DFT results

[PBEsol] NiCoFe (Imm2, no. 44), ε_[010] = -1%, uniaxial: volume = 10.7 Å³/atom
[PBE] antiperovskite GaMn₃C, ferromagnetic configuration: density of states within about 0.4 eV of the Fermi level = 0.887 states/eV per atom, spin polarisation near the Fermi level = -32.00 %, largest spin moment on one atom = 1.413 μB; vs lab value: GaMn3C (cubic, Pm-3m): ordered moment 1.8 μB (for Mn, 4.2 K)
[PBEsol] Al₂PSb (P3m1, no. 156) (remark: without LO-TO splitting): highest zone-center phonon frequency = 411 cm-1
[LDA] α-PbO (P4/nmm): calculated smallest direct gap = 2.139 eV; vs lab value: smallest direct gap 2.84 eV (300 K, optical absorption)
[GFN1-xTB (tight binding)] GaIn₂P₂As (P3m1, no. 156), (10-10) biaxial strain, ε = +2%: volume = 25.6 Å³/atom
[PBEsol] Mg₄SrSi₃ (P4/mmm, no. 123): formation energy = -0.29 eV/atom
[PBEsol] orthorhombic PtSi (Pnma, no. 62), (001) biaxial strain, ε = +2%: lattice constant a = 5.696 Å, lattice constant b = 3.679 Å, lattice constant c = 5.804 Å, density = 12.18 g/cm³, mean distance to the nearest neighbour = 2.426 Å, shortest distance from Pt to its first shell of neighbours = 2.426 Å; vs lab value: PtSi (Pnma): a = 5.61, b = 3.6, c = 5.95 Å (powder, X-ray diffraction, on the paper's own axes); unstrained PtSi (MnP type, Pnma): density 12.394 g/cm³ (X-ray density)
[PET-OMat-S (machine-learned potential)] Al₅Ru₃Mo₃ (Cm, no. 8), (001) biaxial strain, ε = +1.2%: volume = 15.1 Å³/atom